First-principles data

* LaAgSb$_2$ (P4/nmm, No. 129): r2SCAN meta-GGA formation energy -0.85 eV atom⁻¹
* inverse perovskite barium lithium fluoride, r²SCAN-relaxed geometry: r2SCAN with spin-orbit coupling, by independent particles and with the shift to HSE06's gap, at 589 nm real part of the refractive index 1.57, birefringence δ 0.000 [experiment: refractive index = 1.544 (powder, at 589 nm, grain immersion)]
* Th7Rh3 (P63mc): r2SCANh net magnetic moment μ 0.00 μB per atom
* cubic perovskite rubidium cobalt trifluoride: DFT (PBE) (remark: the highest polar mode's) zone-center transverse-optic mode frequency ω$_{TO}$ 326 1/cm